Crystal	Symmetry	Case	Functional	Remark	Result	lab value
SrPtGe	P2<sub>1</sub>3, cubic	-	DFT-r2SCAN	-	mean atomic volume 24 Å³/atom	-
In<sub>4</sub>Ga<sub>2</sub>P<sub>5</sub>As	P3m1, trigonal	+4.5% axial strain along [1-100] at fixed cross-section	GW (G0W0@HSE06)	-	theoretical minimum direct band gap 0.791 eV	-
ZrTi4Se10	P-3m1	at 2 GPa	DFT (LDA)	-	electronic density of states near the Fermi level (within about 0.4 eV) 0.381 states/eV per atom	-
stannite-type copper manganese tin sulfide	-	[001] axis strained uniaxially by +0.5%	MACE-MPA-0 (machine-learned potential)	-	strain energy per atom 0.058 meV atom⁻¹; σ (uniaxial, tension positive) 0.178 GPa	-
double perovskite strontium aluminum niobate	-	biaxially strained by +2.25% in the (111) plane	HISS	-	mean atomic volume 12 Å³/atom	-
Rb2VCl2Br4	I4/mmm	spins up-up-down	rMS-RPBEl	-	max. atomic spin moment m<sub>s</sub> 1.062 μ_B; relative energy (FM start = 0) 0.023 meV per V atom	-
AgGa2PSe2	I-4m2	+0.5% biaxial strain in the (001) plane	DFT-r2SCAN	-	strain energy per atom 0.277 meV atom⁻¹; avg. in-plane stress (+ = tension) 0.440 GPa	-
C<sub>14</sub>H<sub>24</sub>CoN<sub>2</sub>O<sub>15</sub>P<sub>4</sub>	C2/c, monoclinic	-	optB88-vdW+U	-	max. atomic spin moment m<sub>s</sub> 2.784 μ_B	-
ScZrP<sub>2</sub>	R-3m, rhombohedral	[0001] axis strained uniaxially by -2.4%	SG4	-	electronic density of states near the Fermi level (within about 0.2 eV) 0.360 states/eV per atom; mean magnitude of the group velocity on the Fermi surface 6.406 10⁵ m/s; strain energy per atom 4.139 meV atom⁻¹; σ (uniaxial, tension positive) -3.044 GPa	-
Ti3Sn	Pm-3m	+1.12% shear strain between [110] and [001]	AM05	doubtful	mean magnitude of the group velocity on the Fermi surface 1.898 10⁵ m/s	-
PuTl<sub>3</sub>	Pm-3m, cubic	-	DFT-HSE06	-	mean atomic volume 27 Å³/atom	-
C<sub>6</sub>H<sub>8</sub>Cl<sub>2</sub>N<sub>2</sub>Pd	P2/c, monoclinic	-	rVV10	-	electron band mass 1.64 m₀	-
SrCaTiO<sub>4</sub>	Cmcm, orthorhombic	-	DFT-HSE06	-	theoretical minimum direct band gap 3.467 eV	-
Ta<sub>5</sub>WCo<sub>4</sub>	P4/mmm, tetragonal	in the unit cell of Ta<sub>5</sub>WMo<sub>4</sub>	AM05	-	electronic density of states near the Fermi level (within about 0.2 eV) 0.912 states/eV per atom; spin polarization near E<sub>F</sub> 26.67 %; max. atomic spin moment m<sub>s</sub> 1.535 μ_B	-
MgSiB<sub>4</sub>	Cmmm, orthorhombic	-	optB88-vdW	doubtful: it includes the strain energy of another functional's geometry	formation energy from the elements 0.2 eV atom⁻¹	-
MgCdHgTe<sub>3</sub>	C222<sub>1</sub>, orthorhombic	-	PBEsol+D3(BJ)	-	theoretical minimum direct band gap 0.897 eV	-
germanium	-	-	DFT-r2SCAN	-	mean atomic volume 23 Å³/atom	volume = 22.63 Å³/atom (298 K, diffraction)
Fe<sub>3</sub>Al<sub>2</sub>Sn	P-3m1, trigonal	-	PBEsol+SOC	-	electronic density of states near the Fermi level (within about 0.2 eV) 1.010 states/eV per atom; max. atomic spin moment m<sub>s</sub> 0.443 μ_B; largest single-atom μ<sub>orb</sub> (magnitude) 0.027 μ_B	-
V<sub>4</sub>GaGeC<sub>2</sub>	P-6m2, hexagonal	-	MACE-MPA-0 (machine-learned potential)	-	lowest ω<sub>opt</sub>(Γ) (< 0 if imaginary) 92.12 cm^-1	-
Cr3Co	Pm-3n	+0.8% uniaxial strain along [001]	DFT-r2SCAN	doubtful	mean atomic volume 11 Å³/atom	-
CoAuAgSn<sub>2</sub>	P3m1, trigonal	alternating spin-up and spin-down (10-11) planes	DFT-r2SCAN	-	electronic density of states near the Fermi level (within about 0.4 eV) 0.412 states/eV per atom; max. atomic spin moment m<sub>s</sub> 0.411 μ_B	-
Co3Al4	I4/mmm	+1.5% biaxial strain in the (001) plane	DFT-HSE06	-	net spin moment 0.5 μB/atom	-
ScNiO3	Pnma	-	DFT-r2SCAN	doubtful: the cells may be in different spin or electronic states, so their differences needn't come from the stated change	formation energy from the elements -2.5 eV atom⁻¹	-
Ni<sub>8</sub>Al<sub>2</sub>P	Immm, orthorhombic	-	PET-OMat-S (machine-learned potential)	-	mean atomic volume 11 Å³/atom	-
TiMo<sub>4</sub>Ge<sub>3</sub>	I4/mmm, tetragonal	-	DFT-HSE06	-	lowest ω<sub>opt</sub>(Γ) (< 0 if imaginary) 101.5 cm^-1	-
La<sub>3</sub>Pd<sub>2</sub>Ge<sub>4</sub>	C2/m, monoclinic	[010] axis strained uniaxially by +0.5%	MVS	-	electronic density of states near the Fermi level (within about 0.2 eV) 0.469 states/eV per atom	-
Mg<sub>3</sub>S<sub>2</sub>Se	R3m, rhombohedral	-	DFT-HSE06	-	theoretical minimum direct band gap 3.830 eV; hole effective mass (harmonic mean over directions) 0.683 m₀	-
MoAu<sub>5</sub>	P2/m, monoclinic	biaxially strained by -1.6% in the (001) plane	HISS	-	theoretical E<sub>gap</sub> 0.0 eV	-
FeCo9Pd2	P3m1	-	HSE03	-	mean atomic volume 13 Å³/atom	-
Cr3Mg4Al4	Cm	on the lattice of Cr3Al4In4	DFT-HSE06	-	net spin moment 1.1 μB/atom	-
Cu<sub>4</sub>In<sub>2</sub>Sn	R-3m, rhombohedral	12 GPa	DFT-PBEsol	-	electronic density of states near the Fermi level (within about 0.2 eV) 0.326 states/eV per atom	-
BeZn3S3Se	Cm	-	GW (G0W0@HSE06)	-	theoretical minimum direct band gap 4.174 eV	-